Computed values

When SrZnO2 (Pnma) is measured, the volume is 13.90 Å³/atom (diffraction). r²SCAN+D3(BJ) predicts that SrZnO₂ (strontium zinc oxide) (space group Pnma) has a volume per atom of 13.6 Å³/atom.

r2SCAN meta-GGA gives magnesium zinc oxide (Mg₃ZnO₄) (space group Pmmm) a cell parameter a of 2.985 Å, a length of lattice vector b of 4.213 Å, a lattice constant c of 5.963 Å, a density of 4.479 g/cc, a mean nearest-neighbor separation of 2.098 Å and a smallest first-neighbour distance of magnesium of 2.083 Å.

PBE0 gives Fr₂AuScBr₂Cl₄ (space group I4/mmm) a theoretical direct gap E_g,dir of 4.710 eV.

DSH predicts that aluminum scandium oxide (Al₃ScO₆) (space group R3̄) has a theoretical direct gap E_g,dir of 7.785 eV.

DFT (PBEsol) predicts that calcium nickel copper silicide (CaNiCuSi) (space group P6₃mc) has a lowest Γ-point phonon frequency excluding acoustic modes (imaginary reported as negative) of 59.52 1/cm, a phonon-limited basal-plane resistivity at 300 K of 6.251 μΩ·cm, a c-axis electron-phonon resistivity at 300 K of 62.51 μΩ·cm, a λ_e-ph of 0.234 and an electron mean free path (EMFP) at 300 K of 14.62 nm.

HSE06 hybrid DFT gives the Nb-W compound NbW (space group Cmme) a DOS near E_F (about ±0.2 eV) of 0.549 states/eV per atom and an average electron speed at the Fermi level of 7.140 10⁵ m/s.

DFT (PBEsol) predicts that In₂GaPAs₂ (space group Imm2) has a Debye temperature from elastic constants of 281.9 K.

optB88-vdW predicts that the La-Ni-Zn compound La₂NiZn (space group Fm3̄m) has a DOS near E_F (about ±0.2 eV) of 0.929 states/eV per atom and an average electron speed at the Fermi level of 3.861 10⁵ m/s.